{"compound": "CeNiSi2", "space_group": "Cmcm, orthorhombic", "system": "-1% biaxial strain parallel to (001)", "method": "DFT-PBE", "theoretical Eg [eV]": 0.00, "measured": "unstrained CeNiSi2 (Cmcm): band gap 0 eV (a metal, no gap)"}
{"compound": "Ta5Ti2Ru7", "space_group": "P4/mmm, tetragonal", "system": "-0.75% biaxial strain parallel to (001)", "method": "DFT-PBEsol", "volume per atom [Å3/atom]": 15.0}
{"compound": "ordered GeS0.25Se0.75", "space_group": "Pm, monoclinic", "system": "uniaxial strain ∥ [100]: +2.4%", "method": "rVV10", "volume per atom [Å3/atom]": 24.6}
{"compound": "K2SnCSiO7", "space_group": "P21/m", "method": "DFT-PBEsol", "electron band mass [m₀]": 0.67}